Task: estimate the r2SCAN, for the best-conducting or the mean polarisation result for InPd₂Ca₂ (C2/c).
Answer: lowest plasmon energy (best-conducting or mean polarization) 10.30 eV

Q: What does hybrid DFT (HSE06) give for HfK₂S₂F₂ (C2/m)?
A: The theoretical min. direct gap is 2.98 eV.

Q: What does DFT (PBE) give for GaY₃Ge₂ (Cmcm)?
A: The smallest principal plasma frequency is 1.72 eV, the intraband plasma frequency maximised over crystal directions is 4.44 eV, the root-mean-square Fermi speed ⟨v_F²⟩^(1/2) is 3.50 10⁵ m/s, the ρ_0λ is 21.0 10⁻¹⁶ Ω m², the ρλ along the best axis is 9.3 10⁻¹⁶ Ω m² and the worst-axis ρλ product is 59.4 10⁻¹⁶ Ω m².

Task: estimate the r2SCAN+rVV10 result for Au₅Ba (P6/mmm).
Answer: cell volume per atom 21.8 Å^3/atom
When it is measured, the volume is 21.23 Å³/atom (diffraction).

Q: What does HSE06 with spin-orbit coupling give for PdHgS₂ (P2₁/c)?
A: The offset of the lowest direct bandgap above the fundamental bandgap (HSE06 hybrid functional with spin–orbit interaction) is 0.37 eV and the HSE06 energy gap without minus with spin-orbit interaction is 0.00 eV.

Q: What does DFT (r2SCAN) give for CsRuAs (P4/nmm)?
A: The cell volume per atom is 27.6 Å^3/atom.

Task: estimate the DFT (r2SCAN) result for AlMn₄B₄ (Immm).
Answer: modulus of elasticity in shear 152.7 GPa and Young's modulus (Y) 345 GPa

Q: What does DFT (r2SCAN) give for BaNi2Si (P63/mmc)?
A: The ρ(300 K) is 20.8 μΩ-cm.

Task: estimate the DFT (r2SCAN) result for Ba₅Na₂₁B₂₄ (P4/mmm).
Answer: formation enthalpy -0.26 eV/atom

Q: What does DFT (r2SCAN) give for fluorite-type strontium dichloride?
A: The net spin moment is 0.00 Bohr magnetons per atom.

Task: estimate the DFT (r2SCAN) result for zinc aluminum sulfide (I4̄2m).
Answer: density 2.84 g/cc, energy above the convex hull of competing phases 15 meV atom⁻¹ and E_coh 4.11 eV/atom
As measured, ZnAl2S4 (wurtzite, P63mc) has a density of 2.727 g/cm³ (calculated from lattice parameters).

Task: estimate the PBEsol's bands and phonons, by Fröhlich's formula result for MgNH (P4/nmm).
Answer: Fröhlich parameter max(α_e, α_h) 1.9